Calculated properties

formula; symmetry; functional; volume [Å³/atom]; expt.
KTcCl5; P-1; r2SCAN+rVV10; 25; -
corundum-type Tl2O3; -; DFT-r2SCAN; 14; Tl2O3 (Ia-3): volume = 14.61 Å³/atom (diffraction)